First-principles data

Q: What does PET-OMat-S (machine-learned potential) give for CoPt4Ni2Cu [P4mm] (remark: without LO-TO splitting)?
A: The highest zone-center phonon is 235 cm⁻¹.

Task: estimate the HSEsol result for In2AlP2As [P3m1].
Answer: calculated band gap 1.29 eV

Q: What does r²SCAN give for ordered FePd2Se0.5S1.5 [Cm, no. 8]?
A: The volume is 14.7 Å³ per atom.

Task: estimate the MACE-MPA-0 (machine-learned potential) result for Ti5WMn4 [P4/mmm].
Answer: bulk modulus 165 GPa

Q: What does GGA-PBEsol give for Zn6SSe2Te3 [Pm, no. 6] (+1.5% biaxial strain in the (001) plane)?
A: The calculated band gap is 0.89 eV.

Task: estimate the MACE-MPA-0 (machine-learned potential) result for EuNi4Sb2 [P4_2/mnm, no. 136].
Answer: elastic Debye temperature 260.8 K

Task: estimate the r2SCAN+rVV10 result for TlCrO2Cl2 [Pmm2, no. 25] (spins ferromagnetic).
Answer: volume 18.1 Å³ per atom

Q: What does r²SCAN give for Gd2Rh3Al [R-3m, no. 166]?
A: The formation energy is -0.91 eV per atom.

Task: estimate the r²SCAN result for Ca2Ag2MnNi7 [Pm, no. 6].
Answer: mean distance from the Mn site to its 6 nearest neighbours 2.491 Å

Q: What does r²SCAN give for ordered Ga0.75Al0.125In0.125As0.875Sb0.125 [Cm, no. 8] (-1.5% uniaxial strain along [001])?
A: The electron effective mass is 0.06 electron masses.

Task: estimate the DFT-LDA result for HgPbMn2Te4 [C2/m, no. 12].
Answer: density of states within about 0.2 eV of the Fermi level 0.450 states/eV per atom, spin polarisation near the Fermi level 40.22 % and largest spin moment on one atom 4.229 μB

Q: What does r²SCAN give for InHF2 [P63/mmc]?
A: The formation energy is -1.67 eV per atom.

Q: What does PET-OMat-S (machine-learned potential) give for RhPt3 [Pm-3m, no. 221] (-1.2% biaxial strain in the (001) plane)?
A: The volume is 15.1 Å³ per atom.

Q: What does GGA-PBEsol give for Pb2CdS3 [I4/mmm, no. 139]?
A: The volume is 24.0 Å³ per atom.

Q: What does r²SCAN give for perovskite CsCdF3?
A: The median energy of the optical transitions is 13.73 eV.

Q: What does r²SCAN give for PdAs2O6 [P-31m] (+0.5% biaxial strain in the (10-10) plane)?
A: The lattice constant c is 4.676 Å, the density is 6.125 g/cm³, the mean distance to the nearest neighbour is 1.882 Å, the shortest distance from Pd to its first shell of neighbours is 2.225 Å, the longest distance from Pd to its first shell of neighbours is 2.239 Å and the strain normal to the (10-10) plane is -0.405 %.
As measured, unstrained PdAs2O6 (P-31m) has c = 4.656 Å (5 K, neutron powder diffraction).